DFT results

Crystal; Symmetry; Case; expt.; Functional; Remark; Result
RePdAgIn intermetallic; F-43m; -; -; GGA-PBEsol; -; "density ρ 12.94 g/cc; mean nearest-neighbour (NN) spacing 2.780 angstrom; lattice parameter a 6.420 angstrom; ⟨dNN⟩ (Re site, 8-fold coordination) 2.780 angstrom"
tantalum niobium phosphide TaNb₅P₆; Pmm2; -; -; GGA-PBEsol; -; "density ρ 7.390 g/cc; mean nearest-neighbour (NN) spacing 2.522 angstrom; lattice parameter a 3.292 angstrom; b 9.950 angstrom; c lattice constant 5.702 angstrom; ⟨dNN⟩ (P site, 6-fold coordination) 2.522 angstrom"
hafnium carbide HfC; P6₃/mmc; -; HfC (face-centred cubic, Fm-3m): density = 12.7 g/cm³ (theoretical density); GGA-PBE; -; "density ρ 10.57 g/cc; mean nearest-neighbour (NN) spacing 2.228 angstrom; lattice parameter a 3.858 angstrom; c lattice constant 4.643 angstrom; ⟨dNN⟩ (Hf site, 4-fold coordination) 2.251 angstrom"
brezinaite (Cr₃S₄); -; -; density = 4.11 g/cm³ (brezinaite), b = 3.428 Å (powder, X-ray diffraction, on the paper's own axes); GGA-PBE; not the ground state; "density ρ 3.997 g/cc; mean nearest-neighbour (NN) spacing 2.397 angstrom; lattice parameter a 12.63 angstrom; b 3.460 angstrom; c lattice constant 6.068 angstrom; β (conventional cell) 117.1 degrees"
LiIn intermetallic; P4/mmm; -; LiIn (Fd-3m): density = 5.158 g/cm³ (single crystal, 293 K); GGA-PBEsol; -; "density ρ 5.419 g/cc; mean nearest-neighbour (NN) spacing 2.895 angstrom; ⟨dNN⟩ (Li site, 12-fold coordination) 3.036 angstrom"
GaGe; F-43m; -; -; GGA-PBE; -; "density ρ 4.803 g/cc; mean nearest-neighbour (NN) spacing 2.519 angstrom; lattice parameter a 5.817 angstrom; ⟨dNN⟩ (Ga site, 4-fold coordination) 2.519 angstrom"
zinc-blende GeC; F-43m; -; -; GGA-PBEsol; -; "density ρ 5.914 g/cc; mean nearest-neighbour (NN) spacing 1.976 angstrom; lattice parameter a 4.564 angstrom; shortest interatomic distance involving Ge 1.976 angstrom"
Co₃Rh intermetallic; P-6m2; -; -; GGA-PBEsol; -; "density ρ 10.19 g/cc; mean nearest-neighbour (NN) spacing 2.460 angstrom; lattice parameter a 2.553 angstrom; c lattice constant 8.072 angstrom; ⟨dNN⟩ (Rh site, 12-fold coordination) 2.562 angstrom"
ordered Zr₀.₅Ti₀.₅Ge; Pmmn; -; -; GGA-PBEsol; -; "density ρ 6.860 g/cc; mean nearest-neighbour (NN) spacing 2.644 angstrom; lattice parameter a 3.786 angstrom; b 7.462 angstrom; c lattice constant 4.873 angstrom; ⟨dNN⟩ (Zr site, 12-fold coordination) 2.951 angstrom"
Cs₂Sn₂Cl₃Br₃; P-4m2; -; -; GGA-PBEsol; -; "density ρ 3.932 g/cc; mean nearest-neighbour (NN) spacing 3.028 angstrom; lattice parameter a 5.640 angstrom; c lattice constant 11.28 angstrom; ⟨dNN⟩ (Sn site, 6-fold coordination) 2.820 angstrom"
Pd₆Si₂Ge; P3; -; -; GGA-PBEsol; -; "density ρ 9.980 g/cc; mean nearest-neighbour (NN) spacing 2.467 angstrom; lattice parameter a 6.531 angstrom; c lattice constant 6.912 angstrom"
WSeTe; Pnma; -; -; rev-vdW-DF2; -; "density ρ 9.243 g/cc; mean nearest-neighbour (NN) spacing 2.608 angstrom; lattice parameter a 13.94 angstrom; b 3.416 angstrom; c lattice constant 5.893 angstrom"
L12 MnPd₃; -; -; -; GGA-PBE; -; "density ρ 10.30 g/cc; mean nearest-neighbour (NN) spacing 2.773 angstrom; lattice parameter a 3.922 angstrom; ⟨dNN⟩ (Pd site, 12-fold coordination) 2.773 angstrom"
niobium hafnium nitride Nb₂HfN₃; C2/m; -; -; GGA-PBEsol; -; "density ρ 10.39 g/cc; mean nearest-neighbour (NN) spacing 2.189 angstrom; lattice parameter a 10.40 angstrom; b 3.114 angstrom; c lattice constant 8.842 angstrom; β (conventional cell) 114.9 degrees"
NiSi2; Fm-3m; -; density = 4.83 g/cm³ (cubic, 298 K), a = 5.41 Å (C1 (CaF2 type)); GGA-PBEsol; -; "density ρ 4.848 g/cc; mean nearest-neighbour (NN) spacing 2.338 angstrom; lattice parameter a 5.399 angstrom; ⟨dNN⟩ (Ni site, 8-fold coordination) 2.338 angstrom"
V₂CuAl intermetallic; P3m1; -; -; GGA-PBE; -; "density ρ 5.856 g/cc; mean nearest-neighbour (NN) spacing 2.638 angstrom; lattice parameter a 2.671 angstrom; c lattice constant 8.831 angstrom; ⟨dNN⟩ (V site, 12-fold coordination) 2.703 angstrom"
KBaSnNbO6; F-43m; -; -; GGA-PBEsol; -; "density ρ 6.015 g/cc; mean nearest-neighbour (NN) spacing 2.170 angstrom; lattice parameter a 8.115 angstrom; ⟨dNN⟩ (Sn site, 6-fold coordination) 2.073 angstrom"
NiCo₂AgAl₂ intermetallic; P-4m2; -; -; GGA-PBEsol; -; "density ρ 6.260 g/cc; mean nearest-neighbour (NN) spacing 2.419 angstrom; lattice parameter a 3.663 angstrom; c lattice constant 13.38 angstrom; ⟨dNN⟩ (Ag site, 10-fold coordination) 2.801 angstrom"
B2 PdMn; Pm-3m; under biaxial strain of +3% in the (110) plane; -; GGA-PBEsol; -; "density ρ 9.159 g/cc; mean nearest-neighbour (NN) spacing 2.619 angstrom; minimum first-shell distance around Pd 2.619 angstrom; longest Pd–X distance (X = first-shell neighbor) 2.720 angstrom; lattice strain Δd/d0 of the (110) planes -2.791 %"
magnesium copper oxide MgCuO₂; Amm2; -; -; GGA-PBE; -; "density ρ 4.450 g/cc; mean nearest-neighbour (NN) spacing 2.006 angstrom; lattice parameter a 4.121 angstrom; b 3.695 angstrom; c lattice constant 5.873 angstrom; ⟨dNN⟩ (Cu site, 4-fold coordination) 2.013 angstrom"
Li4Hf2SiGeO10; P-4m2; -; -; GGA-PBEsol; -; "density ρ 5.434 g/cc; mean nearest-neighbour (NN) spacing 1.829 angstrom; lattice parameter a 6.827 angstrom; c lattice constant 4.233 angstrom; mean radius of the first coordination shell around the hafnium site 1.918 angstrom"
ordered Zn₀.₂₅Cd₀.₇₅O; P-43m; under biaxial strain of -1% in the (001) plane; -; GGA-PBE; -; "density ρ 6.247 g/cc; mean nearest-neighbour (NN) spacing 2.086 angstrom; minimum first-shell distance around O 2.009 angstrom; longest O–X distance (X = first-shell neighbor) 2.215 angstrom; lattice strain Δd/d0 of the (001) planes 1.613 %"
tantalum vanadium carbide TaVC₂; P3m1; -; -; GGA-PBE; -; "density ρ 8.438 g/cc; mean nearest-neighbour (NN) spacing 2.017 angstrom; lattice parameter a 3.401 angstrom; c lattice constant 15.08 angstrom; ⟨dNN⟩ (V site, 4-fold coordination) 1.988 angstrom"
barium strontium zirconium telluride BaSrZr₂Te₆; P-6m2; -; -; GGA-PBEsol; -; "density ρ 5.980 g/cc; mean nearest-neighbour (NN) spacing 3.062 angstrom; lattice parameter a 7.627 angstrom; c lattice constant 6.466 angstrom; ⟨dNN⟩ (Te site, 2-fold coordination) 2.874 angstrom"
Os₂B₃C; Pmn2₁; -; -; GGA-PBE; -; "density ρ 12.88 g/cc; mean nearest-neighbour (NN) spacing 1.876 angstrom; lattice parameter a 2.846 angstrom; c lattice constant 4.618 angstrom; mean radius of the first coordination shell around the osmium site 2.218 angstrom"
HgBa2Ca2Pd3O8; P4/mmm; -; -; GGA-PBEsol; -; "density ρ 6.617 g/cc; mean nearest-neighbour (NN) spacing 2.158 angstrom; lattice parameter a 3.966 angstrom; c lattice constant 16.00 angstrom; ⟨dNN⟩ (Pd site, 4-fold coordination) 1.998 angstrom"
hexagonal GeSb₄Te₇; -; -; density = 6.503 g/cm³ (trigonal, calculated from lattice parameters), a = 4.25, c = 23.852 Å (trigonal); rev-vdW-DF2; -; "density ρ 6.358 g/cc; mean nearest-neighbour (NN) spacing 3.033 angstrom; lattice parameter a 4.304 angstrom; c lattice constant 23.65 angstrom; ⟨dNN⟩ (Sb site, 6-fold coordination) 3.106 angstrom"
niobium oxide Nb₂O₅; Pmmn; -; Nb2O5 (phase not stated): density = 4.55 g/cm³; GGA-PBEsol; -; "density ρ 4.547 g/cc; mean nearest-neighbour (NN) spacing 1.862 angstrom; lattice parameter a 3.817 angstrom; b 12.90 angstrom; c lattice constant 3.944 angstrom; shortest interatomic distance involving Nb 1.791 angstrom"
BaSnZr2O6; Pmm2; -; -; GGA-PBEsol; -; "density ρ 6.118 g/cc; mean nearest-neighbour (NN) spacing 2.152 angstrom; lattice parameter a 4.149 angstrom; b 8.305 angstrom; c lattice constant 4.210 angstrom; ⟨dNN⟩ (Sn site, 12-fold coordination) 2.940 angstrom"
KGaCl2Br2; C2/m; -; -; rev-vdW-DF2; -; "density ρ 3.470 g/cc; mean nearest-neighbour (NN) spacing 2.585 angstrom; lattice parameter a 11.59 angstrom; b 3.774 angstrom; c lattice constant 7.955 angstrom; β (conventional cell) 110.9 degrees"
ordered Mg₀.₅Zn₀.₅Te; P3m1; -; -; GGA-PBE; -; "density ρ 4.476 g/cc; mean nearest-neighbour (NN) spacing 2.716 angstrom; lattice parameter a 4.473 angstrom; c lattice constant 7.386 angstrom; ⟨dNN⟩ (Mg site, 4-fold coordination) 2.788 angstrom"
potassium lanthanum aluminum telluride K₂LaAlTe₄; C2/m; -; -; GGA-PBEsol; -; "density ρ 4.617 g/cc; mean nearest-neighbour (NN) spacing 3.065 angstrom; lattice parameter a 16.41 angstrom; b 4.336 angstrom; c lattice constant 7.734 angstrom; β (conventional cell) 99.50 degrees"